Calculated properties

PBE+D3(BJ) gives WTaS₂Se₂ (P3m1, trigonal) (+1.2% uniaxial strain along [1-100]) an avg. transverse strain εT of -0.228 %.

DFT (PBEsol) gives TiLuSi₂O₇ (C2/c, monoclinic) a largest local spin magnetic moment μ_spin of 0.884 μ_B.

PET-OMat-S (machine-learned potential) predicts that AlGa₅N₆ (Pm, monoclinic) (remark: without LO-TO splitting) has a top zone-centre optical mode of 710 1/cm.

MACE-MPA-0 (machine-learned potential) predicts that SnZrBa₂O₆ (P4/mmm, tetragonal) (-2.4% biaxial strain in the (001) plane) has a V/N of 15 A^3/atom.

vdW-DF-C09 predicts that HfAl₂PbO₆ (R32, rhombohedral) has a calculated Eg (direct) of 3.153 eV.

MACE-MPA-0 (machine-learned potential) predicts that LuYLa₂O₆ (P3m1, trigonal) has a formation energy of -3.6 eV/atom.

MACE-MPA-0+D3(BJ) (machine-learned potential) predicts that BiAgPI (R3m, rhombohedral) has a C44 of 9.54 GPa, a Voigt-Reuss-Hill Poisson ratio ν_VRH of 0.403, a polycrystalline P-wave velocity of 2.668 km s⁻¹, a speed of sound (shear waves, polycrystal) of 1.077 km s⁻¹ and a θD^el of 122.4 K.

PET-OMat-S (machine-learned potential) gives zinc blende ZnTe (+1.6% biaxial strain in the (001) plane) an E_strained − E_unstrained of 2.173 meV per atom and an average in-plane stress (tensile positive) of 0.736 GPa.

DFT (LDA) gives zinc metasilicate (Ibam, orthorhombic) a conduction-band effective mass of 0.52 m₀.

PET-MAD-S 1.6 (machine-learned potential) predicts that Hg2B (P42/mnm) has a V/N of 19 A^3/atom.

PET-OMat-S (machine-learned potential) gives scandium tantalate (P4̄m2, tetragonal) (remark: without LO-TO splitting) a top zone-centre optical mode of 661 1/cm.

hybrid DFT (HSE06) predicts that TiSiC2 (P63mc) (-1.5% biaxial strain in the (0001) plane) has a calculated Eg (direct) of 1.675 eV.

DFT (PBEsol) predicts that Pt₂Co₃Fe₃ (Pmmm, orthorhombic) has a distance from Pt to its farthest first-shell neighbor of 2.600 Å.

MACE-MPA-0 (machine-learned potential) predicts that TiZrSi₂ (Pmmm, orthorhombic) has a Hill shear modulus of 40.44 GPa and a Hill Young's modulus EH of 108.6 GPa.

DFT (r2SCAN) gives MoAs (I41md) a formation energy of -0.2 eV/atom.

rigid-ion Morse (force field) gives ZnMg₃O₄ (Pm3̄m, cubic) (+2.4% shear strain between [001] and [110]) (remark: without LO-TO splitting) a top zone-centre optical mode of 656 1/cm.

DFT (PBEsol) gives HfZr3O8 (Pmm2) (-1% biaxial strain in the (001) plane) a conduction-band effective mass of 0.81 m₀.

GW (G0W0 from PBE) gives TaScBa₂O₆ (P4/mmm, tetragonal) a calculated Eg (direct) of 2.637 eV. When TaScBa2O6 (Fm-3m) is measured, the band gap is 4.66 eV (powder, diffuse reflectance).

DFT (PBE) gives SnMg₂GeO₆ (R3, rhombohedral) (+2% biaxial strain in the (11-20) plane, other dimensions held) an average nearest-neighbor distance of 1.997 Å, a min. O–1NN distance of 1.910 Å and a distance from O to its farthest first-shell neighbor of 2.225 Å.

DFT (PBEsol) gives Cs₂ClBr (P4/mmm, tetragonal) (+3% biaxial strain in the (001) plane, other dimensions held) an average nearest-neighbor distance of 3.672 Å, a min. Cl–1NN distance of 3.672 Å and a distance from Cl to its farthest first-shell neighbor of 3.672 Å.

DFT (r2SCAN) predicts that InAs (P63/mmc) has a V/N of 23 A^3/atom. Experiment gives InAs (F-43m) a volume of 27.79 Å³/atom (diffraction).

DFT (r2SCAN) gives MoSi₄C₅ (P3m1, trigonal) a DOS near EF (about ±0.2 eV) of 0.142 states/eV per atom.

LDA (VWN) gives TlCuF₄ (R3̄m, rhombohedral) a DOS near EF (about ±0.2 eV) of 0.770 states/eV per atom and a largest local spin magnetic moment μ_spin of 0.000 μ_B.

DFT (PBEsol) predicts that tiemannite (mercuric selenide) (+4.5% biaxial strain in the (001) plane, other dimensions held) has a minimum optical phonon frequency ω_min at the Γ point (imaginary modes negative) of 94.87 1/cm.

DFT (PBEsol) predicts that titanium orthosilicate (C2/m, monoclinic) (+1.5% uniaxial strain along [010]) has a calculated Eg (direct) of 2.751 eV.

DFT (PBEsol) predicts that Gd3YNi4Sb4 (P-43m) (at 12 GPa) has a directional harmonic mean hole mass ⟨1/mh*⟩⁻¹ of 0.285 m₀ and a largest local spin magnetic moment μ_spin of 6.887 μ_B.

DFT (PBE) predicts that NiCo₂Pt (P4/mmm, tetragonal) has a total magnetic moment per atom of 1.2 μB/atom.

DFT (PBEsol) predicts that WTi (Pm3̄m, cubic) (-0.5% biaxial strain in the (001) plane) has a density of 12.46 g/cm^3, an average nearest-neighbor distance of 2.717 Å, a min. W–1NN distance of 2.717 Å, a distance from W to its farthest first-shell neighbor of 2.717 Å and a lattice strain Δd/d0 of the (001) planes of 0.690 %.

DFT (PBEsol) gives Re4As6S3 (R3m) (+1% uniaxial strain along [11-20]) an E_strained − E_unstrained of 0.830 meV per atom and a uniaxial normal stress (compression negative) of 1.552 GPa.

LDA (VWN) gives Zn₄Mn (Im3̄m, cubic) (+2% uniaxial strain along [001]) (remark: not the ground state) a largest local spin magnetic moment μ_spin of 2.568 μ_B.

DFT (PBE) predicts that Nb4Ni2C (Fd-3m) has a total magnetic moment per atom of 0.0 μB/atom.

PW91 gives CsCl-type ZnLa a DOS near EF (about ±0.2 eV) of 1.064 states/eV per atom and a mean carrier speed at the Fermi energy of 4.063 10⁵ m/s.